Simulation summary

formula & space group & system & method & remark & result & expt. \\
\hline
As$_{2}$Ba$_{2}$OSr$_{2}$ & I4/mmm & - & SevenNet-0 (machine-learned potential) & - & G$_{VRH}$ 20.49 GPa; Young's modulus E in the Hill approximation 52.67 GPa; elastic stiffness constant C$_{11}$ 78.89 GPa; elastic stiffness constant C$_{12}$ 28.82 GPa; elastic stiffness constant C$_{13}$ 23.31 GPa; elastic stiffness constant C$_{33}$ 62.74 GPa & - \\
Al$_{2}$CsRbS$_{4}$ & C2 & ε_[010] = -1%, uniaxial & HSE06 & - & calculated E$_{g}$ (direct) 4.467 eV & - \\
A15 AlV$_{3}$ & - & ε_[110] = -0.75%, uniaxial & MACE-MPA-0 (machine-learned potential) & - & lowest optical phonon frequency at Γ (imaginary shown as negative) 80.62 cm-1 & - \\
LaO$_{4}$Ta & Cmc2$_{1}$ & - & r²SCAN+D3(BJ) & - & direction-averaged optical dielectric constant 4.692; isotropically averaged refractive index n(λ → ∞) 2.166 & LaO4Ta (monoclinic P21/c): electronic permittivity = 4.63 (ceramic, 300 K, infrared reflectivity fit) \\
Ag3AlGa2Se6 & P31m & - & PBEsol & doubtful: the cell and its end members may not have kept one structure & excess enthalpy over a mechanical mixture of P3m1 AgAlSe$_{2}$ and P3m1 AgGaSe$_{2}$ 0.940 meV per atom & - \\
AcGaF6 & R-3m & at 4 GPa & PET-MAD-S 1.6+D3(BJ) (machine-learned potential) & without LO-TO splitting & ω$_{max}$(Γ) 629 cm-1 & - \\
BrCsO$_{6}$Ti & P312 & - & r2SCAN & - & density ρ 3.989 g/cm^3; avg. NN distance r$_{NN}$ 1.950 Å; a 5.036 Å; lattice constant c 6.758 Å; mean Br-site bond distance (CN = 6) 1.792 Å & - \\
MgO$_{4}$S & I4$_{1}$/amd & - & HSE06 & - & calculated band gap E$_{g}$ 8.03 eV & - \\
Cd$_{4}$SSe$_{2}$Te & P$\bar{4}$m2 & - & TASK & - & average electron effective mass 0.15 m₀ & - \\
CaClLiSe & R3m & - & PBEsol & - & mean atomic volume 29.3 Å³ per atom & - \\
HfO$_{3}$Y$_{2}$ & I4/mmm & - & MACE-MPA-0 (machine-learned potential) & - & ΔH$_{f}$ -2.65 eV/atom & - \\
SnReS3Se & P3m1 & - & LDA & - & average DOS within approximately ±0.2 eV of the Fermi level 0.405 states/eV per atom & - \\
O$_{3}$S$_{3}$Sn$_{4}$ & Cm & - & rVV10 & - & bulk elastic modulus 30 GPa & - \\
Rb2NaTa3O9 & P-3m1 & - & HSE06 & - & calculated E$_{g}$ (direct) 3.762 eV & - \\
PtAl4Sn & P4/mmm & - & optB88-vdW & - & ΔH$_{f}$ -0.40 eV/atom & - \\
AgAuGa$_{4}$In$_{2}$La$_{2}$ & C2 & ε$_{biax}$ = +0.8% in the (001) plane & r2SCAN & - & lowest optical phonon frequency at Γ (imaginary shown as negative) 44.22 cm-1 & - \\
Fr$_{2}$I$_{6}$InLa & Fm$\bar{3}$m & - & r²SCAN+D3(BJ)-ATM & - & hole effective mass (harmonic mean over directions) 0.414 m₀ & - \\
Gd3Pd2Rh4In3 & Imm2 & - & MVS & - & average DOS within approximately ±0.4 eV of the Fermi level 0.542 states/eV per atom; DOS spin polarization near E$_{F}$ 6.01 %; largest local magnetic moment (spin contribution) 6.848 μ_B & - \\
BaO$_{6}$Pb$_{2}$Sr & I$\bar{4}$2m & - & PBEsol & - & highest Gamma-point phonon wavenumber of the calculated cell 607.8 cm-1 & - \\
MoO$_{8}$V$_{2}$ & Cmm2 & ε$_{biax}$ = +1% in the (001) plane & r2SCAN & - & mean atomic volume 13.2 Å³ per atom & unstrained MoO8V2 (Cmm2): volume = 13.18 Å³/atom (diffraction) \\
AgCaSe$_{4}$SrY & P2/m & ε$_{biax}$ = -1.6% in the (001) plane & PBE0 & - & calculated band gap E$_{g}$ 2.41 eV & - \\
BaCuLaSe$_{4}$ & I4mm & - & MACE-MPA-0 (machine-learned potential) & - & lowest optical phonon frequency at Γ (imaginary shown as negative) 53.26 cm-1 & - \\
GeNbY & P4/nmm & - & WC & doubtful: the average over energy may be far from the value at the Fermi level itself, and can even change the other way & average DOS within approximately ±0.2 eV of the Fermi level 1.068 states/eV per atom & - \\
In$_{2}$O$_{3}$ & C2/m & - & AM05 & - & calculated band gap E$_{g}$ 0.62 eV & In2O3 (Ia-3): band gap = 2.72 eV (single crystal, indirect, optical absorption) \\
Ca$_{3}$Cu$_{2}$Mg & P4/mmm & ε$_{biax}$ = +1% in the (100) plane & PET-OMat-S (machine-learned potential) & - & lowest optical phonon frequency at Γ (imaginary shown as negative) 65.68 cm-1 & - \\
ZnCdGeSe4 & I-4 & - & r2SCAN & - & density ρ 5.057 g/cm^3; avg. NN distance r$_{NN}$ 2.424 Å; a 5.958 Å; lattice constant c 10.48 Å; average bond length from Cd to its 4 closest atoms 2.657 Å; average bond length from Zn to its 4 closest atoms 2.460 Å & - \\
IrNiSb & P4/nmm & - & PBEsol & without LO-TO splitting & ω$_{max}$(Γ) 256 cm-1 & - \\
CuNbO$_{6}$V & P1 & - & BEEF-vdW & - & total magnetic moment per atom 0.11 Bohr magnetons per atom & - \\
F$_{5}$KNaORbTi & Imm2 & - & SevenNet-l3i5 (machine-learned potential) & - & mean atomic volume 15.7 Å³ per atom & - \\
In4AlGaP4Sb2 & P1, #1 & - & SCAN & - & calculated band gap E$_{g}$ 0.33 eV & - \\
Ba$_{2}$Mg$_{6}$N$_{6}$Sr & P$\bar{3}$1m & - & PET-OMat-S+D3(BJ) (machine-learned potential) & - & ΔH$_{f}$ -0.77 eV/atom & - \\
Ta$_{5}$W$_{3}$ & Cmmm & - & EAM (force field) & - & mean atomic volume 17.1 Å³ per atom & - \\